{"formula": "AgFeSb", "sg": "P4/nmm", "xc": "optB86b-vdW", "net magnetization [μB per atom]": 0.79}
{"formula": "BaScSn", "sg": "P4/nmm", "xc": "HISS", "volume per atom [Å³ per atom]": 34.1}
{"formula": "ordered ZnS0.2Te0.8", "sg": "R3m", "xc": "DFT-LDA", "formation energy [eV/atom]": -0.48}
{"formula": "InGa5ScSb7", "sg": "R3m", "xc": "r²SCAN", "unit-cell parameter a [Å]": 4.408, "length of lattice vector c [Å]": 76.67, "ρ_calc [g cm⁻³]": 5.254, "average nearest-neighbour interatomic distance [Å]": 2.690}
{"formula": "MgCdZn2O4", "sg": "Cmmm", "xc": "DD-RSH-CAM", "theoretical energy band gap [eV]": 3.50}
{"formula": "NbAuAg", "sg": "Cmme", "xc": "SevenNet-0 (machine-learned potential)", "remark": "doubtful: it relaxed to a cell whose proportions differ from the given one's by over 8%", "lowest zone-center optical phonon frequency (negative if imaginary) [cm⁻¹]": 37.70}
{"formula": "thallium arsenic selenide", "sg": "R3m", "case": "external pressure of 1.5 GPa", "xc": "OFR2", "volume per atom [Å³ per atom]": 27.0, "lab value": "Tl3AsSe3 (R3m) at ambient pressure: volume = 28.50 Å³/atom (diffraction)"}
{"formula": "Mg2Hg4TeSSe4", "sg": "C2/m", "xc": "HSE", "volume per atom [Å³ per atom]": 23.1}
{"formula": "CsAgTe", "sg": "P63/mmc", "xc": "MVS", "harmonic average of the effective mass of holes over crystal directions [m_e]": 0.281}
{"formula": "IrCo2Si3", "sg": "P4/mmm", "xc": "PET-OMAD-S (machine-learned potential)", "VRH shear modulus G [GPa]": 53.62, "VRH Young's modulus [GPa]": 149.8, "C11 [GPa]": 314.6, "C12 [GPa]": 194.4, "C13 [GPa]": 228.6, "C33 [GPa]": 255.6}
{"formula": "TaMoRu3Co3", "sg": "P4mm", "xc": "rSCAN", "volume per atom [Å³ per atom]": 12.9}
{"formula": "Ag2CdZrS4", "sg": "I-42m", "case": "(100)-plane biaxial strain: -1.5%", "xc": "GGA-PBEsol", "remark": "without LO-TO splitting", "highest optical phonon frequency at Γ [cm⁻¹]": 358}
{"formula": "titanium monosilicide", "sg": "P4/mmm", "xc": "r²SCAN", "formation energy [eV/atom]": 0.09, "lab value": "TiSi (Pnma): formation enthalpy = -39.2 kcal/mol (298 K)"}
{"formula": "BaAlGaSe4", "sg": "Ama2", "xc": "r²SCAN", "effective mass of electrons [m_e]": 0.46}
{"formula": "Au4Al3", "sg": "I4/mmm", "xc": "TM", "volume per atom [Å³ per atom]": 16.1}
{"formula": "KCsLiVTe4", "sg": "I-4", "xc": "GGA-PBEsol", "C44 [GPa]": -0.13}